When CCsLiN$_{2}$ (P4/nmm, No. 129) is calculated with r2SCAN+rVV10, the cell volume per atom is 18 Å³ per atom.
When KTh2ONF4 (I-4m2) is calculated with r2SCAN+rVV10, the cell volume per atom is 16 Å³ per atom.
When Au$_{2}$Ir$_{3}$Nb (P$\bar{3}$m1, No. 164) is calculated with DFT-r2SCAN, the magnetization M is 0.0 μB per atom.
When the (001) surface of Cu2Sc2O5 (Pna21) is calculated with r2SCAN+U, the surface energy γ is 1.3 J m-2.
When AuGe$_{7}$O$_{48}$V$_{16}$ (P1, No. 1) is calculated with DFT-HSE06 (remark: the magnetic order is undecided), the highest magnetic moment on any atom is 0.77 Bohr magnetons, the net magnetization is 0.02 T and the FM stabilisation energy against the most favourable competing order is -1 meV per magnetic atom.
When BeN$_{2}$Si (P$\bar{4}$m2, No. 115) is calculated with HSE06 with spin-orbit coupling where it matters, over all directions, the CBM effective mass is 0.36 m_e.
We ran r2SCAN+rVV10 on Mg2In12Sn10PTe23 (Imm2) and found that its shear modulus μ is 19 GPa and its Young's modulus is 51 GPa.
When CsN$_{2}$Ta (I$\bar{4}$2d, No. 122) is calculated with HSEsol, the calculated bandgap energy is 3.2 eV. In the lab, CsN2Ta (Fd-3m) shows a band gap of 2.2 eV (powder, diffuse reflectance).
When ordered Mg$_{0.5}$Hg$_{0.5}$In$_{2}$Se$_{4}$ (Pm, No. 6) is calculated with r2SCAN+rVV10, the bulk modulus B$_{0}$ is 38 GPa.
We ran DFT-r2SCAN on CuLuMg$_{3}$S$_{5}$ (Cmcm, No. 63) and found that its cell volume per atom is 18 Å³ per atom.
When Ba2LaAlO5 (Pbcm) is calculated with DFT-HSE06, the calculated bandgap energy is 5.2 eV.
We ran DFT-r2SCAN on GaKTe$_{2}$ (I4/mcm, No. 140) and found that its shear modulus μ is 13 GPa and its Young's modulus is 33 GPa.
When the (10-10) surface of LiThCu4 (P63mc) is calculated with DFT-r2SCAN (remark: on (10−10), C next to Th, H to Cu), the r2SCAN energy of CH$_{4}$ fragments coadsorbed on neighboring sites is -0.29 eV.
We ran DFT-r2SCAN on SrLaGaZrO6 (Pc) and found that its mass per unit volume is 6.26 g/cm^3 and its E$_{coh}$ is 6.38 eV atom⁻¹.
We ran DFT-r2SCAN on Al$_{4}$IrZn$_{2}$ (Cmcm, No. 63) and found that its cell volume per atom is 15 Å³ per atom.
We ran DFT-r2SCAN on Ag$_{35}$Th(10$\bar{1}$0) (P$\bar{6}$m2, No. 187) and found that its surface energy γ is 0.9 J m-2.
We ran DFT-r2SCAN on ordered Hf$_{0.5}$Ti$_{0.5}$C (R$\bar{3}$m, No. 166) and found that its formation energy from the elements is -1.0 eV atom⁻¹.
When Cd23PtSe24 (P-1) is calculated with DFT-HSE06, the cell volume per atom is 25 Å³ per atom.
We ran DFT-HSE06 on ordered Sc$_{0.75}$Al$_{0.25}$N (R$\bar{3}$m, No. 166) and found that its magnetization M is 0.0 μB per atom.
We ran DFT-r2SCAN on Ba$_{4}$SrH$_{4}$(CN$_{2}$)$_{3}$ (C2/m, No. 12) and found that its mass per unit volume is 3.54 g/cm^3, its energy above the lowest-energy combination of other phases is 33 meV per atom and its E$_{coh}$ is 4.75 eV atom⁻¹.
When Pd$_{19}$Tl$_{5}$(116) (P4/mmm, No. 123) is calculated with RPBE, the E$_{ads}$(H) from RPBE is -0.47 eV, the OH adsorption energy using the revised PBE functional of Hammer, Hansen and Nørskov is 0.76 eV and the RPBE adsorption energy of H relative to that of OH is -1.24 eV.
When Ca$_{3}$Si$_{2}$Te$_{6}$(10$\bar{1}$0) (P$\bar{3}$1c, No. 163) is calculated with DFT-r2SCAN, the surface energy γ is 0.5 J m-2.
We ran r2SCAN+rVV10 on the (010) surface of Cs6TlPb5Br18 (P-1) and found that its surface energy γ is 0.3 J m-2.
When O$_{40}$Pb$_{7}$PtTi$_{16}$ (Amm2, No. 38) is calculated with r2SCANh (remark: with spin-orbit coupling), the energy above the lowest-energy combination of other phases is 63 meV per atom.
We ran DFT-r2SCAN on B$_{4}$SiTa$_{3}$W (Pmmn, No. 59) and found that its magnetization M is 0.0 μB per atom.
We ran r2SCAN+rVV10 on Ba$_{3}$O$_{6}$U (R$\bar{3}$, No. 148) and found that its cell volume per atom is 20 Å³ per atom.
When Cu$_{3}$O$_{4}$Tl(001) (P4/mmm, No. 123) is calculated with r2SCAN+U+rVV10, the surface energy γ is 0.3 J m-2.
When Ba$_{2}$BiInS$_{5}$ (Pnma, No. 62) is calculated with DFT-HSE06, the calculated smallest valence-to-conduction band separation at the same k-point is 3.02 eV and the calculated fundamental gap including spin–orbit effects is 2.61 eV. Experimentally, Ba2BiInS5 (Cmc21) has a band gap of 1.55 eV (UV-vis-NIR optical absorption).
We ran DFT-r2SCAN on Ge$_{8}$MoSi$_{8}$Sn$_{15}$ (C2, No. 5) and found that its formation energy from the elements is 0.2 eV atom⁻¹.
When S$_{4}$SeZr$_{3}$ (R$\bar{3}$m, No. 166) is calculated with DFT-r2SCAN, the calculated bandgap energy is 0.0 eV.
We ran DFT-r2SCAN on C$_{3}$N$_{3}$Ta$_{5}$(001) (Cmcm, No. 63) and found that its surface energy γ is 1.2 J m-2.
We ran r2SCAN+U on Al$_{2}$Ni$_{7}$O$_{10}$ (Pmma, No. 51) and found that its mass per unit volume is 5.91 g/cm^3 and its energy above the lowest-energy combination of other phases is 21 meV per atom.